Simulation summary

At the PBE level, L21 Ru2FeSi shows a ⟨vF⟩ of 3.277 10⁵ m/s, a spin polarization near EF of 52.60 %, a largest local magnetic moment (spin contribution) of 2.933 μ_B, a direction-averaged Drude plasma frequency of 4.360 eV and a ρ × λ (directional average) of 10.45 10⁻¹⁶ Ω m². In the lab, Ru2FeSi (Fm-3m) shows an ordered moment of 3.7 μB (Heusler, L21/B2, for Fe, 4.2 K).

According to r²SCAN, epsilon-Fe (remark: doubtful) has a minimum optical phonon frequency ω_min at the Γ point (imaginary modes negative) of 240.9 cm^-1.

According to r²SCAN, fcc Al has a V/N of 16 Å³/atom. In experiments on it, the volume is 16.60 Å³/atom (diffraction).

At the LDA level, Na4ZrCO6 (C2) shows an electron effective mass m* of 0.58 m_e.

At the EAM (force field) level, Fe5Ni2 (C2/m) (+2.4% biaxial strain in the (001) plane, other dimensions held) shows an elastic strain energy of 17.37 meV per atom and an average in-plane stress (tensile positive) of 9.624 GPa.

At the PBE level, Pt2Al3 (P-3m1) (P = 16 GPa) shows a density of states within about 0.2 eV of the Fermi energy of 0.162 states/eV per atom.

At the PET-OMAD-S+D3(BJ) (machine-learned potential) level, Al2PSb (P3m1) (ε_[11-20] = -1%, uniaxial) shows a minimum optical phonon frequency ω_min at the Γ point (imaginary modes negative) of 60.39 cm^-1.

According to SevenNet-0+D3(BJ) (machine-learned potential), wurtzite MgTe has a V/N of 33 Å³/atom. As measured, it has a volume of 33.00 Å³/atom (diffraction).

At the r²SCAN level, ZnCuSi (P-62m) (remark: doubtful: it includes the strain energy of another functional's geometry) shows an E_f of 0.2 eV/atom.

According to PBE, Au5Pd (R32) has a V/N of 18 Å³/atom.

According to PBEsol, Zn8S7Se (P3m1) ((0001) biaxial strain, ε = -1.5%) has a calculated band gap Eg of 1.6 eV.

According to GFN1-xTB (tight binding), 2H-SiC ((10-10) biaxial strain, ε = -0.75%) has an elastic strain energy of 1.863 meV per atom and an average in-plane stress (tensile positive) of -3.535 GPa.

At the LDA level, Sn2OF2 (C2/m) (remark: doubtful: the k-points may have missed a band edge, or a crossing of bands) shows a harmonic average of the effective mass of holes over crystal directions of 0.757 m_e.

At the vdW-DF level, NaHgHBr2 (Pmmm) (P = 5 GPa) shows a V/N of 21 Å³/atom.

At the PBE level, rutile TiO2 ((100) biaxial strain, ε = -1.2%) shows an elastic strain energy of 2.840 meV per atom and an average in-plane stress (tensile positive) of -3.676 GPa.

According to SevenNet-l3i5 (machine-learned potential), TaNb3Se8 (P2/m) ((100) biaxial strain, ε = +0.5%) has a V/N of 23 Å³/atom.

At the PBE level, a free-standing 2D crystal of Ge4S5Te2Se shows an average nearest-neighbor distance ⟨dNN⟩ of 2.490 Å, a thickness d from the bottommost to the topmost atom of 3.463 Å, a length of lattice vector a of 3.492 Å, a lattice parameter b of 12.56 Å and a ⟨d⟩ from the Ge site to its 6 NNs of 2.561 Å.

At the PBE+D3(BJ) level, Zr2Sn3Se10 (C2/m) ((100) biaxial strain, ε = +1%) shows a d_max from Se to its first coordination shell of 2.786 Å and an out-of-plane strain ε⊥ for the (100) orientation of -1.023 %.

According to MACE-MPA-0+D3(BJ) (machine-learned potential), SnGeSi2O8 (P2/m) ((001) biaxial strain, ε = -2.4%) has an elastic strain energy of 13.18 meV per atom and an average in-plane stress (tensile positive) of -9.537 GPa.

At the MS2 level, Mn4SeTe3 (P4mm) shows a net magnetic moment μ of 0.0 Bohr magnetons per atom.

At the PBEsol level, HfZr2SiO8 (I-4) shows a V/N of 11 Å³/atom.

At the GFN1-xTB (tight binding) level, W3MoS3Se5 (P3m1) (ε_[11-20] = -1%, uniaxial) shows an elastic strain energy of 1.017 meV per atom and a uniaxial stress (tension positive) of -1.799 GPa.

According to PBEsol, Fe2OSe (R-3m) (on the lattice of Fe2OS) has a density of states within about 0.2 eV of the Fermi energy of 0.783 states/eV per atom, a ⟨vF⟩ of 2.373 10⁵ m/s, a spin polarization near EF of -54.71 % and a largest local magnetic moment (spin contribution) of 2.707 μ_B.

According to GW (G0W0@PBEsol), ferroelectric LiTaO3 has a calculated band gap Eg of 5.5 eV. Measurements on it find a band gap of 4.71 eV (UV absorption edge).